Calculated properties

According to HSE06 hybrid DFT, La4Sn2O (I4/mmm) has a theoretical band gap of 0.00 eV.
At the rVV10 level, CIN (R3m) shows a theoretical band gap of 3.97 eV.
At the HSE06 hybrid DFT level, LuIrAl (P-62m) shows a theoretical band gap of 0.00 eV.
According to GW (G0W0@r2SCAN), Ca5MgTe5S (Cm) (+1.5% biaxial (100) strain at constant perpendicular cell length) has a theoretical band gap of 3.24 eV.
According to DFT (PBEsol), BaCuTe2 (P4/nmm) has a theoretical band gap of 0.00 eV.
At the HSE12s level, Rh3Zn2Sb (P-3m1) shows a theoretical band gap of 0.00 eV.
At the OFR2 level, Ti5C4N (Immm) (+0.75% isotropic strain within the (010) plane) shows a theoretical band gap of 0.00 eV.
According to RS-DDH, Cs2ZnI4 (P21/m) (on the lattice of Cs2CdI4) has a theoretical band gap of 5.35 eV.
According to r2SCAN meta-GGA, Pb3CdSe4 (P4/mmm) (remark: doubtful: the gap is so narrow that the bands may be crossed or inverted) has a theoretical band gap of 0.11 eV.
At the revPBE0 level, ordered In0.4Ga0.6As (Imm2) (+3% isotropic strain within the (001) plane) shows a theoretical band gap of 0.96 eV. In the lab, In0.4Ga0.6As (alloy, F-43m) shows a band gap of 0.9 eV (polycrystal, direct, n-type, extrapolated to 0 K, optical absorption).
According to WC, Ta2SnO6 (C2/m) (-0.8% isotropic strain within the (001) plane) has a theoretical band gap of 2.24 eV.
According to HISS, TaPd3 (Pmmn) has a theoretical band gap of 0.00 eV.
According to HSE06 hybrid DFT, Mn2Rh3Ge (P-3m1) (at 3 GPa) has a theoretical band gap of 0.00 eV.
At the optPBE-vdW level, Pd2AgGe (P4/mmm) (on the lattice of Pd2AgSn) (remark: doubtful: it relaxed to a cell whose proportions differ from the given one's by over 8%) shows a theoretical band gap of 0.00 eV.
At the PBE0 level, Ba2La2O5 (P21/c) (+0.75% biaxial strain in the (001) plane) shows a theoretical band gap of 6.04 eV.
At the rVV10 level, Xe (P63/mmc) shows a theoretical band gap of 5.74 eV. Experiment gives Xe (solid, Fm-3m) a band gap of 9.3 eV (55 K).
At the HSE06 hybrid DFT level, ordered Mg0.4Cd0.6Se0.6Te0.4 (R3m) shows a theoretical band gap of 1.25 eV.
At the HSE06 hybrid DFT level, ordered ScIn0.5Ga0.5O3 (R3) shows a theoretical band gap of 4.88 eV.
According to HSE06 hybrid DFT, Y3Co7Pt2 (R-3m) has a theoretical band gap of 0.00 eV.
At the DD-r2SCANH level, AgBiSiSe4 (C2) (C2 order) (remark: doubtful: the cells may differ in a second way, such as a distortion that only some of them made, so their differences needn't come from the stated change) shows a theoretical band gap of 1.77 eV.
At the r2SCAN meta-GGA level, Ca2RuCuO6 (R3) (remark: doubtful) shows a theoretical band gap of 0.26 eV.
According to HSEsol, ZrRuCoGe (F-43m) has a theoretical band gap of 0.00 eV.
According to HSE06 hybrid DFT, Lu3PBi2 (P-3m1) (-0.75% biaxial strain in the (0001) plane) has a theoretical band gap of 0.00 eV.
According to DD-r2SCANH, BeZnGe2N4 (I-42m) has a theoretical band gap of 4.09 eV.
According to HSE06 hybrid DFT, chalcopyrite MgSiAs2 (-4.5% biaxial (100) strain at constant perpendicular cell length) has a theoretical band gap of 1.53 eV. Experiment gives unstrained MgSiAs2 (I-42d) a band gap of 1.83 eV.
At the HSE06 hybrid DFT level, ZnO2 (I41/amd) shows a theoretical band gap of 0.00 eV. Measurements on ZnO2 (Pa-3) find a band gap of 4.5 eV (nanostructure, optical measurement).
At the DFT-LDA level, MgNb2Pt9 (P4/mmm) shows a theoretical band gap of 0.00 eV.
According to DFT (PBEsol), LiFeO2 (I41/amd) (parallel (FM) spin order) has a theoretical band gap of 0.00 eV.
According to optPBE-vdW, In2Ga5As5Sb2 (R3m) (under 4 GPa) has a theoretical band gap of 0.00 eV.
At the OFR2 level, Lu2N (P63mc) shows a theoretical band gap of 0.00 eV.
At the HSE06 hybrid DFT level, CaIn2O4 (Fd-3m) shows a theoretical band gap of 3.58 eV. In the lab, CaIn2O4 (Pnma) shows a band gap of 3.2 eV (powder, approximate, RuO2-loaded photocatalyst).
According to HSE06@PBE, SnCl2 (P-3m1) has a theoretical band gap of 2.82 eV. In the lab, SnCl2 (Pnma) shows a band gap of 3.9 eV (300 K, diffuse reflectance).